DFT results

Calculations on cubic PtAg₃ (Pm3̄m, cubic) (+3% uniaxial strain along [111]) with PET-OMAD-S (machine-learned potential) yield a cell volume per atom of 16.3 A^3/atom. Calculations on hexagonal Ti₂VAlC₂ (P6₃mc, hexagonal) with r²SCAN+SOC yield a cell volume per atom of 12.0 A^3/atom. With SevenNet-l3i5 (machine-learned potential), we obtain for tetragonal YCo₂SiP (I4mm, tetragonal) a cell volume per atom of 14.3 A^3/atom. Calculations on tetragonal CaZnLaAg (P4mm, tetragonal) with BEEF-vdW yield a cell volume per atom of 27.1 A^3/atom. With vdW-DF-C09, we obtain for monoclinic In₄Se₃S (Pm, monoclinic) a cell volume per atom of 28.8 A^3/atom. With rVV10, we obtain for HfZrPtTe6 (Cm) a cell volume per atom of 30.4 A^3/atom. With DFT-HSE06, we obtain for hexagonal AgRu₂ (P6₃/mmc, hexagonal) a cell volume per atom of 14.8 A^3/atom. Calculations on orthorhombic BaYAgSe₃ (Cmcm, orthorhombic) with DFT-PBEsol yield a cell volume per atom of 25.9 A^3/atom. Experimentally, BaYAgSe3 (Cmcm) has a volume of 26.36 Å³/atom (diffraction). With PET-MAD-S 1.6 (machine-learned potential), we obtain for trigonal SrBi₂O₆ (P3̄1m, trigonal) (+4.5% biaxial strain in the (10-10) plane) a cell volume per atom of 16.9 A^3/atom. Experiment gives unstrained SrBi2O6 (P-31m) a volume of 15.77 Å³/atom (diffraction). With r²SCAN+D3(BJ)-ATM, we obtain for CsLiZnF6 (P312) a cell volume per atom of 16.2 A^3/atom. With SevenNet-l3i5 (machine-learned potential), we obtain for tetragonal Ti₄Cr (I4/m, tetragonal) a cell volume per atom of 15.9 A^3/atom. With r²SCAN50, we obtain for SC16 gallium(III) arsenide (+3% uniaxial strain along [001]) a cell volume per atom of 20.8 A^3/atom. In experiments on unstrained GaAs (F-43m), the volume is 22.59 Å³/atom (diffraction).